vdW-DF2 gives ordered SrCuSi0.5Ge0.5 (Pmm2) a volume of 25.0 A^3/atom.
PBE+D3(BJ) predicts that ordered W0.5Mo0.5S2 (P-3m1) has a volume of 17.4 A^3/atom.
DFT-PBEsol gives Na2GeO3 (Cmc21) a volume of 14.0 A^3/atom. As measured, it has a volume of 13.83 Å³/atom (diffraction).
PET-OMAD-S (machine-learned potential) predicts that Sn2CSe6 (C222) (external pressure of 1.5 GPa) has a volume of 31.2 A^3/atom.
PW91 predicts that CuPt-type In0.5Ga0.5P (uniaxial strain ∥ [0001]: +1%) has a volume of 23.9 A^3/atom.
DFT-PBEsol predicts that Mg2TiSiO6 (R3) has a volume of 9.5 A^3/atom.
DFT-PBE predicts that cubic gallium mononitride has a volume of 11.9 A^3/atom. In the lab, GaN (P63mc) shows a volume of 11.52 Å³/atom (diffraction).
EAM (force field) predicts that C15 ZrNi2 (external pressure of 6 GPa) has a volume of 12.9 A^3/atom. As measured, ZrNi2 (Fd-3m) at ambient pressure has a volume of 13.84 Å³/atom (diffraction).
GFN1-xTB (tight binding) predicts that Ti4VCN4 (R3m) (uniaxial strain ∥ [0001]: -0.5%) has a volume of 8.8 A^3/atom.
DFT-PBE predicts that HfTaCo6Al4 (Pmm2) has a volume of 13.0 A^3/atom.
RPBE gives strontium pernitride (I4/mmm) a volume of 16.3 A^3/atom.
PET-OMAD-S (machine-learned potential) gives LaY2 (P-6m2) (uniaxial strain ∥ [11-20]: +1.2%) a volume of 32.5 A^3/atom.
PET-OMat-S (machine-learned potential) gives ordered Sn0.5GeSi1.5N4 (Pm) a volume of 12.3 A^3/atom.
MACE-MPA-0 (machine-learned potential) gives KMgYN2 (P-4m2) a volume of 21.1 A^3/atom.
optB88-vdW predicts that mercury(II) sulfide (P63mc) has a volume of 27.3 A^3/atom. In the lab, HgS (F-43m) shows a volume of 25.05 Å³/atom (diffraction).
DFT-PBE predicts that Cs3LuCl3Br3 (R3m) (at 1 GPa) has a volume of 40.4 A^3/atom.